Calculated properties

| Formula | Space group | System | Theory | Remark | Average volume per atom [A^3/atom] | measured |
|---|---|---|---|---|---|---|
| TaP | No. 109 | - | rev-vdW-DF2 | - | 15.8 | - |
| Nb₂B₃ | No. 63 | - | rev-vdW-DF2 | - | 10.1 | - |
| Ti₅P₃ | No. 62 | - | rev-vdW-DF2 | - | 14.6 | - |
| β-V₂H | No. 12 | - | rev-vdW-DF2 | - | 9.5 | - |
| PdP₂ | No. 15 | - | rev-vdW-DF2 | - | 16.9 | - |
| Ni₂B | No. 140 | - | rev-vdW-DF2 | - | 8.7 | volume = 8.82 Å³/atom (diffraction) |
| VCl₂ | No. 12 | - | rev-vdW-DF2 | open d shells are described poorly without a U | 20.8 | - |
| HfB₁₂ | No. 225 | - | rev-vdW-DF2 | - | 7.7 | - |
| Zn₁₃Rh | No. 12 | - | rev-vdW-DF2 | - | 14.7 | - |
| NbO | No. 221 | - | rev-vdW-DF2 | has imaginary modes | 12.5 | volume = 12.44 Å³/atom (diffraction) |
| wurtzite CuH | - | - | rev-vdW-DF2 | - | 8.0 | volume = 8.36 Å³/atom (diffraction) |
| C14 ZrAl2 | P63/mmc | - | rev-vdW-DF2 | - | 17.6 | - |
| FeB-type TiSi | - | - | rev-vdW-DF2 | - | 14.8 | - |
| Nb₃P | No. 86 | - | rev-vdW-DF2 | - | 16.3 | - |
| Ta3B2 | P4/mbm | - | rev-vdW-DF2 | - | 12.6 | - |
| ZrZn22 | Fd-3m | - | rev-vdW-DF2 | - | 15.1 | volume = 15.24 Å³/atom (diffraction) |
| Pd₇P₃ | No. 148 | - | rev-vdW-DF2 | - | 14.8 | Pd7P3 (R3): volume = 14.60 Å³/atom (diffraction) |
| monoclinic Pt₃Si | - | - | rev-vdW-DF2 | - | 15.0 | - |
| Rh₃Si₄ | No. 62 | - | rev-vdW-DF2 | - | 14.4 | - |
| Pd₅B₂ | No. 15 | - | rev-vdW-DF2 | - | 12.5 | volume = 12.26 Å³/atom (diffraction) |
| CuAl2 | I4/mcm | θ phase structure | RPBE | - | 15.3 | volume = 14.96 Å³/atom (diffraction) |
| Ta₃I₇ | No. 64 | - | rev-vdW-DF2 | - | 35.1 | volume = 33.87 Å³/atom (diffraction) |
| rutile NiF2 | P42/mnm | - | rev-vdW-DF2 | open d shells are described poorly without a U | 11.2 | volume = 11.11 Å³/atom (diffraction) |
| Al₅Co₂ | No. 194 | - | rev-vdW-DF2 | - | 13.7 | volume = 13.67 Å³/atom (diffraction) |
| MoF₅ | No. 12 | - | rev-vdW-DF2 | has imaginary modes; open d shells are described poorly without a U | 14.8 | volume = 14.65 Å³/atom (diffraction) |
| pyrite-type SiP₂ | - | - | rev-vdW-DF2 | - | 15.8 | volume = 15.36 Å³/atom (diffraction) |
| Ti5O9 | P-1 | - | rev-vdW-DF2 | open d shells are described poorly without a U | 10.6 | volume = 10.61 Å³/atom (diffraction) |
| B-Nb₂O₅ | No. 15 | - | rev-vdW-DF2 | has imaginary modes | 12.1 | volume = 11.91 Å³/atom (diffraction) |
| Ir₃Si₅ | No. 14 | - | rev-vdW-DF2 | - | 15.0 | - |
| TiF₄ | No. 62 | - | rev-vdW-DF2 | has imaginary modes | 14.3 | - |
| rock-salt HfC | No. 225 | - | rev-vdW-DF2 | - | 12.4 | - |
| RuP3 | P-1 | - | rev-vdW-DF2 | - | 15.4 | - |